Simulation summary

vdW-DF-cx run on CdHgSSe [Pmm2, No. 25], +3.6% biaxial strain in the (001) plane finished: energy relative to the unstrained cell = 6.784 meV/atom, mean in-plane stress, positive in tension = 1.048 GPa
PBEsol run on KLiTe (potassium lithium telluride) [P4/nmm, No. 129], -1.5% biaxial strain in the (001) plane finished: energy relative to the unstrained cell = 1.707 meV/atom, mean in-plane stress, positive in tension = -0.594 GPa
LDA run on ordered Sn₀.₅Si₀.₅O₂ [C2, No. 5] (remark: doubtful) finished: hole mass (harmonic mean over directions) = 5.790 m_e
LDA run on TaNbCl8 [P422] finished: calculated band gap = 0.00 eV
PET-MAD-S 1.6 (machine-learned potential) run on ordered PbGe₀.₅Si₀.₅ [C222, No. 21] (remark: without LO-TO splitting) finished: highest zone-center phonon = 209 cm-1
rigid-ion Morse (force field) run on SrTiO₃ (strontium titanium oxide) [P6₃/mmc, No. 194], +3.6% biaxial strain in the (0001) plane, other dimensions held finished: energy relative to the unstrained cell = 31.98 meV/atom, mean in-plane stress, positive in tension = 10.41 GPa
PBEsol run on KNbO3 [Pm-3m] finished: formation energy = -2.64 eV/atom [experimental value: KNbO3 (orthorhombic perovskite, Amm2): formation enthalpy = -1336 kJ/mol, or -2.769 eV/atom (powder, 298 K, oxide melt solution calorimetry with thermochemical cycle)]
rVV10 run on AlB₃P₄ [Amm2, No. 38] finished: hole mass (harmonic mean over directions) = 0.501 m_e
PBE run on Nb4CoSi [P4/mcc] finished: calculated band gap = 0.00 eV [experimental value: band gap = 0 eV (a metal, no gap)]
PBE+D3(BJ) run on PtSTe [P3m1, No. 156], at 0.5 GPa finished: density of states within about 0.2 eV of the Fermi level = 0.262 states/eV per atom, mean Fermi velocity = 4.906 10⁵ m/s
MACE-MPA-0 (machine-learned potential) run on Ru₃IrO₈ (ruthenium iridium oxide) [C2/m, No. 12] finished: lowest optical phonon at the zone centre (negative if imaginary) = 131.9 cm⁻¹
SevenNet-l3i5 (machine-learned potential) run on cubic SrVO3 [Pm-3m], at 12 GPa finished: volume = 11.1 Å³/atom [experimental value: SrVO3 (Pm-3m) at ambient pressure: volume = 11.33 Å³/atom (diffraction)]
PBE0 run on InGa2As3 [P3m1], +0.8% biaxial strain in the (10-10) plane (remark: doubtful: the step to a band edge, which was taken from another method's bands, may not hold here) finished: calculated smallest direct gap = 1.152 eV
PBEsol run on ordered Ge₀.₇₅Sn₀.₂₅ [R3m, No. 160] finished: density of states within about 0.2 eV of the Fermi level = 0.072 states/eV per atom
LDA run on diamond-cubic Ge [Fd-3m] finished: bulk modulus = 71 GPa [experimental value: bulk modulus = 76 GPa (diamond)]
TPSS run on ZrTi₃Nb₂N₆ (zirconium titanium niobium nitride) [P4/mmm, No. 123] (remark: doubtful: it includes the strain energy of another functional's geometry) finished: formation energy = -1.55 eV/atom
PW91 run on L12 PbPt₃ finished: density of states within about 0.2 eV of the Fermi level = 0.291 states/eV per atom, shear modulus (Hill average) = 44.75 GPa, Young's modulus (Hill average) = 123.5 GPa, elastic constant C11 = 211.6 GPa, elastic constant C12 = 149.9 GPa, elastic constant C44 = 57.40 GPa
PBEsol run on Nb₃TiO₈ (niobium titanium oxide) [P2/m, No. 10], +0.75% uniaxial strain along [001] finished: longest distance from Nb to its first shell of neighbours = 2.062 Å, mean transverse strain = -0.306 %
PBE run on NiPdSi₂ (nickel palladium silicide) [P2₁/m, No. 11] finished: density = 6.711 g/cm³, mean distance to the nearest neighbour = 2.352 Å, lattice constant a = 5.419 Å, lattice constant b = 3.403 Å, lattice constant c = 5.939 Å, β of the conventional cell = 90.47 °
r2SCAN run on Tl2MnF6 [P42/mnm] finished: magnetic moment = 0.43 μB/atom
HSE06 run on BiScO₃ (bismuth scandium oxide) [R3m, No. 160], on the lattice of BiRuO3 finished: calculated band gap = 3.90 eV
PBE+D3(BJ) run on 1T-HfSe2 [P-3m1], +0.75% biaxial strain in the (0001) plane finished: strain normal to the (0001) plane = -0.299 %
PBEsol run on MgO₃Si [C2/m, No. 12], -1% biaxial strain in the (001) plane finished: lattice constant a = 10.58 Å, lattice constant b = 2.773 Å, lattice constant c = 6.361 Å, density = 3.684 g/cm³, mean distance to the nearest neighbour = 1.772 Å, shortest distance from Si to its first shell of neighbours = 1.620 Å [experimental value: unstrained MgO3Si (phase not stated): density = 3.192 g/cm³ (298 K)]
r2SCAN run on BaLiLuO₆Te [F4̄3m, No. 216] finished: lowest optical phonon at the zone centre (negative if imaginary) = -279.7 cm⁻¹
EAM (force field) run on FeCoPd2 [Pmmm] finished: shear modulus (Hill average) = 59.02 GPa, Young's modulus (Hill average) = 160.1 GPa, Poisson's ratio (Hill average) = 0.356, longitudinal speed of sound in a polycrystal = 5.076 km/s, transverse speed of sound in a polycrystal = 2.397 km/s, elastic Debye temperature = 339.5 K
PBEsol run on As₂SSb₂SeTe₄ [Imm2, No. 44] finished: calculated band gap = 0.00 eV
rev-vdW-DF2 run on Y₂Se₃ (yttrium selenide) [Pnma, No. 62], +1% biaxial strain in the (001) plane finished: electron effective mass = 0.43 m_e
SevenNet-l3i5 (machine-learned potential) run on m-HfO₂, at 12 GPa finished: volume = 10.9 Å³/atom [experimental value: HfO2 (P21/c) at ambient pressure: volume = 11.53 Å³/atom (diffraction)]
rigid-ion Morse (force field) run on BaSrZr2O6 [Cmcm], +1.6% biaxial strain in the (001) plane finished: energy relative to the unstrained cell = 8.561 meV/atom, mean in-plane stress, positive in tension = 5.818 GPa
PBEsol run on CuLaOSe [P4/nmm, No. 129], -1.5% biaxial strain in the (110) plane finished: lattice constant a = 4.012 Å, lattice constant c = 8.513 Å, density = 7.210 g/cm³, mean distance to the nearest neighbour = 2.412 Å, shortest distance from Se to its first shell of neighbours = 2.473 Å, longest distance from Se to its first shell of neighbours = 2.473 Å [experimental value: unstrained CuLaOSe (P4/nmm): a = 4.066, c = 8.812 Å]
PBE run on ordered Ge₀.₅Si₀.₅O₂ [P4̄2₁m, No. 113], at 2.5 GPa finished: electron effective mass = 0.36 m_e
HSE03 run on K2GeF6 [P-3m1], on the lattice of K2IrF6 finished: calculated smallest direct gap = 8.213 eV